compound & space group & case & theory & remark & result & observed \\
\hline
wurtzite BeTe & P63mc & -0.75% biaxial strain in the (0001) plane & PBE & - & energy difference ΔE with respect to the unstrained lattice 1.373 meV/atom; avg. in-plane stress (+ = tension) -1.087 GPa & - \\
CuFe$_{5}$Se$_{6}$ & P$\bar{3}$m1 & -1% [11$\bar{2}$0] uniaxial strain & PBEsol & - & lattice constant a 3.669 angstrom; length of lattice vector c 15.19 angstrom; density 7.712 g/cm³; avg. NN distance r$_{NN}$ 2.425 angstrom; shortest bond length from Cu to its first coordination sphere 2.566 angstrom; maximum distance from Cu to its first-shell neighbors 2.657 angstrom & - \\
Ca$_{5}$ZnO$_{6}$ & P$\bar{6}$m2 & - & PET-OMat-S (machine-learned potential) & - & V/N 16 A^3/atom & - \\
Ti2N2O & I4/mmm & - & PBEsol & - & density 3.327 g/cm³; avg. NN distance r$_{NN}$ 1.880 angstrom; lattice constant a 3.756 angstrom; length of lattice vector c 9.888 angstrom; ⟨d⟩ from the Ti site to its 4 NNs 1.946 angstrom & - \\
ordered Ge$_{0.5}$Sn$_{0.5}$O & Pmm2 & - & LDA & doubtful: it includes the strain energy of another functional's geometry & formation energy per atom -1.3 eV/atom & - \\
PbGeSi14 & P-42m & - & r²SCAN & - & formation energy per atom 0.1 eV/atom & - \\
Ge & P43212 & - & r²SCAN & - & transverse wave speed c$_{T}$ in a polycrystalline solid 3.093 km s⁻¹; θ$_{D}$ from elastic constants 367.4 K & Ge (Fd-3m): transverse speed of sound = 3.26 km/s; Ge (phase not stated): Debye temperature = 374 K (low-temperature value) \\
YSc3Al2N6 & C2 & +1% biaxial strain in the (001) plane & PBEsol & - & hole effective mass (harmonic mean over directions) 0.396 m_0 & - \\
ordered NbVW$_{0.5}$Mo$_{0.5}$ & C2/m & - & SevenNet-0 (machine-learned potential) & - & softest optical mode frequency at q = 0 (negative if unstable) 63.41 cm⁻¹ & - \\
Zn$_{2}$NiO$_{3}$ & P$\bar{3}$m1 & constrained to the Mn$_{2}$NiO$_{3}$ lattice & optB88-vdW & - & maximum spin magnetic moment on a single atom 1.520 μ_B & - \\
Sc2AlGaO6 & R3 & - & PW91 & - & calculated E$_{g}$ 4.4 eV & - \\
Sr$_{6}$Cr$_{2}$Rh$_{3}$O$_{15}$ & R32 & - & PBE+U & - & maximum spin magnetic moment on a single atom 2.790 μ_B & - \\
AgCuGa & I4mm & - & PBEsol & - & formation energy per atom 0.0 eV/atom & - \\
Cs2PtI6 & Fm-3m & -2.4% biaxial strain in the (001) plane & HSE06@PBE & - & calculated minimum direct band gap 1.102 eV & unstrained Cs2PtI6 (Fm-3m): optical gap = 1.3 eV (powder, UV-vis-NIR with integrating sphere) \\
Zr5C2N3 & R-3m & on the lattice of Ti5C2N3 & PBEsol & doubtful & electronic DOS in a window of about ±0.2 eV centered on the Fermi energy 0.206 states/eV per atom & - \\
AgFeOSe & R3m & - & PET-OMat-S (machine-learned potential) & - & elastic constant C$_{11}$ 24.68 GPa; elastic constant C$_{12}$ 136.1 GPa; elastic constant C$_{13}$ 50.76 GPa; elastic constant C$_{33}$ 101.0 GPa; elastic constant C$_{44}$ -111.7 GPa & - \\
Li6AsO5Cl & F-43m & +0.75% biaxial strain in the (001) plane & HSE06@PBE & - & calculated minimum direct band gap 5.621 eV & - \\
W$_{2}$MoVS$_{8}$ & Pmm2 & -3% (010) biaxial strain, out-of-plane dimension fixed & GFN1-xTB (tight binding) & - & electronic DOS in a window of about ±0.4 eV centered on the Fermi energy 0.342 states/eV per atom; energy difference ΔE with respect to the unstrained lattice 17.92 meV/atom; avg. in-plane stress (+ = tension) -6.264 GPa & - \\
TiRuO$_{3}$ & R$\bar{3}$ & - & PBE+U & - & relative total energy (R3c phase taken as zero) 111.8 meV/atom & - \\
In$_{2}$PbP$_{2}$ & Cmcm & -1.6% [100] uniaxial strain & PBEsol & - & calculated E$_{g}$ 0.0 eV & - \\
SnZn3Te4 & P4/mmm & - & r²SCAN & - & electronic DOS in a window of about ±0.2 eV centered on the Fermi energy 0.263 states/eV per atom & - \\
Pb$_{2}$NbTiO$_{6}$ & Pmm2 & - & MACE-MPA-0 (machine-learned potential) & - & G$_{H}$ 38.24 GPa; E$_{VRH}$ 98.23 GPa; Poisson's ratio from the Hill-averaged bulk and shear moduli 0.284; polycrystalline P-wave velocity 4.008 km s⁻¹; transverse wave speed c$_{T}$ in a polycrystalline solid 2.200 km s⁻¹; θ$_{D}$ from elastic constants 305.2 K & - \\
La$_{2}$Y$_{2}$Lu$_{2}$O$_{9}$ & P3m1 & ε = +2.4% along [0001], all other strain components zero & r²SCAN & - & average electron effective mass 1.96 m_0 & - \\
ordered Ba$_{0.5}$Sr$_{0.5}$ZrO$_{3}$ & R3m & - & rigid-ion Morse (force field) & doubtful; without LO-TO splitting & ω$_{max}$(Γ) 954 cm⁻¹ & - \\
Mo3ReS5Se3 & Pm, No. 6 & uniaxial strain ∥ [010]: -1% & GFN1-xTB (tight binding) & doubtful: it relaxed to a cell whose proportions differ from the given one's by over 8% & electronic DOS in a window of about ±0.4 eV centered on the Fermi energy 0.241 states/eV per atom; energy difference ΔE with respect to the unstrained lattice 0.606 meV/atom; uniaxial stress (tension positive) -1.102 GPa & - \\
CdFeCoF$_{6}$ & C2/c & - & PBE+U & - & formation energy per atom -2.5 eV/atom & - \\
Li$_{3}$Ni$_{3}$VO$_{8}$ & R$\bar{3}$m & - & r²SCAN & - & net magnetization 0.3 μB per atom & - \\
Sn4S5Se3 & Cm & -1% biaxial strain in the (001) plane & PBE & - & average electron effective mass 0.39 m_0 & - \\
InGa2Al3N6 & P3m1 & - & r²SCAN & - & softest optical mode frequency at q = 0 (negative if unstable) 69.99 cm⁻¹; average high-frequency dielectric constant 5.068; directionally averaged long-wavelength refractive index 2.251 & - \\
Ga$_{2}$SiTe & P3m1 & +2% (0001) biaxial strain, out-of-plane dimension fixed & LDA & - & calculated E$_{g}$ 0.0 eV & - \\
NiO & Fm$\bar{3}$m & - & MACE-MPA-0 (machine-learned potential) & not the ground state; without LO-TO splitting & ω$_{max}$(Γ) 272 cm⁻¹ & highest zone-centre phonon = 399 cm⁻¹ (at room temperature, by infrared reflectivity, on a single crystal) \\
ordered Hg$_{0.2}$Cd$_{0.8}$S & R3m & - & Stillinger-Weber (force field) & without LO-TO splitting & ω$_{max}$(Γ) 380 cm⁻¹ & - \\